Calculated properties

Q: What does r2SCAN meta-GGA give for Sm2Ga2Se (R-3m)?
A: The V/N is 23.5 Å^3/atom.

Measurements on V3B2 (P4/mbm) find a volume of 10.02 Å³/atom (diffraction).
Task: estimate the DFT-LDA result for V$_3$B$_2$ (No. 127).
Answer: V/N 9.4 Å^3/atom